Computed values

In₃Ga₂BSb₆ (P3m1, trigonal) (-1% isotropic strain within the (112̄0) plane) was studied in r2SCAN, where its volume equals 29.9 Å³ per atom.
Co₂NiAl₅ (I4mm, tetragonal) (uniaxially strained by +2.4% along [100]) was studied in EAM (force field), where its volume equals 12.5 Å³ per atom.
Within HSE06, ordered Mg₀.₅Cd₀.₅Te (Amm2, orthorhombic) (uniaxially strained by +3% along [010]) is found to have a volume of 35.7 Å³ per atom.
Within vdW-DF2, SnGe₄Si₇ (P3m1, trigonal) (+1.5% isotropic strain within the (0001) plane) is found to have a volume of 24.7 Å³ per atom.
D03 Fe₃Ge (+1% isotropic strain within the (110) plane) was studied in PBEsol, where its volume equals 11.3 Å³ per atom. Measurements on unstrained Fe3Ge (P63/mmc) find a volume of 12.21 Å³/atom (diffraction).
Zr₅BSn₃ (P6₃/mcm, hexagonal) (uniaxially strained by +0.5% along [11̄00]) was studied in PBEsol, where its volume equals 19.9 Å³ per atom.
Ag₅Au₂ (I4/mmm, tetragonal) (+2% isotropic strain within the (100) plane) was studied in r2SCAN+D3(BJ), where its volume equals 17.4 Å³ per atom.
Within MACE-MPA-0 (machine-learned potential), YSc₂SnC (P4/mmm, tetragonal) is found to have a volume of 20.2 Å³ per atom.
Hf₄TiMo (Amm2, orthorhombic) (at a pressure of 2 GPa) was studied in HSE12s, where its volume equals 20.3 Å³ per atom.
CoCu₂ (P3̄m1, trigonal) was studied in r2SCAN, where its volume equals 11.3 Å³ per atom.
Li₂SnP₂ (P3̄m1, trigonal) was studied in PBEsol, where its volume equals 17.6 Å³ per atom.
MnNiAg₆ (I4/mmm, tetragonal) (at a pressure of 12 GPa) was studied in PET-OMat-S (machine-learned potential), where its volume equals 15.1 Å³ per atom.
Within r2SCAN, W₂Nb₃C₅ (R3̄m, rhombohedral) is found to have a volume of 10.9 Å³ per atom.
HgSb2SeSCl2 (Cm) (-2% biaxial strain in the (100) plane) was studied in HSE06, where its volume equals 30.5 Å³ per atom.
Within r2SCAN, Ti₃Nb₃Pb₂ (R32, rhombohedral) is found to have a volume of 18.8 Å³ per atom.
Ca₂ZnSb₂ (C2/m, monoclinic) was studied in SevenNet-l3i5 (machine-learned potential), where its volume equals 27.7 Å³ per atom.
Bi₃SbSeTe₅ (Pm, monoclinic) (+1% isotropic strain within the (001) plane) was studied in HSE06+D3, where its volume equals 33.3 Å³ per atom.
Within TPSS, NiAs-type MgTe (P6₃/mmc, hexagonal) is found to have a volume of 26.6 Å³ per atom. When MgTe (P63mc) is measured, the volume is 32.42 Å³/atom (diffraction).
Within PBEsol, ZrRu₂N (P4/nmm, tetragonal) is found to have a volume of 12.9 Å³ per atom.
Within r2SCAN, C40 TaSi₂ (-0.75% isotropic strain within the (0001) plane) is found to have a volume of 14.3 Å³ per atom. In the lab, unstrained TaSi2 (P6422) shows a volume of 14.47 Å³/atom (diffraction).
Within r2SCAN, Sn₆In₆P₂N (C2/m, monoclinic) is found to have a volume of 24.6 Å³ per atom.
Within SevenNet-l3i5 (machine-learned potential), La6GePb2 (Amm2) (remark: doubtful) is found to have a volume of 33.2 Å³ per atom.
Ba₂Au₃Se₂Te₂ (I4/mmm, tetragonal) was studied in PBEsol, where its volume equals 32.0 Å³ per atom.
Within SevenNet-0 (machine-learned potential), TiNbS₄ (C2/m, monoclinic) is found to have a volume of 22.9 Å³ per atom.
Within PBEsol, Li₃ScAs₂ (P3̄m1, trigonal) is found to have a volume of 15.5 Å³ per atom.
Pb₃S₂Te (C2/c, monoclinic) was studied in PBEsol, where its volume equals 28.2 Å³ per atom.
Within PET-OMat-S (machine-learned potential), Y₃Al (Pm3̄m, cubic) is found to have a volume of 27.3 Å³ per atom.
Within SevenNet-l3i5 (machine-learned potential), MnCoNi₆ (Pmm2, orthorhombic) (uniaxially strained by -0.75% along [001]) is found to have a volume of 10.9 Å³ per atom.
Ga₄BPAs₄ (Imm2, orthorhombic) (+1% isotropic strain within the (100) plane) was studied in vdW-DF3-opt2, where its volume equals 20.9 Å³ per atom.
Within r2SCAN+D3(BJ), ordered GaTe₀.₂₅Se₀.₇₅ (Cm, monoclinic) (uniaxially strained by +1.6% along [010]) is found to have a volume of 26.4 Å³ per atom.
PdCoAuIn (Pmmm, orthorhombic) was studied in vdW-DF-cx, where its volume equals 15.7 Å³ per atom.
Ba₂CoPO₆ (Fm3̄m, cubic) was studied in MS-B86bl, where its volume equals 12.0 Å³ per atom.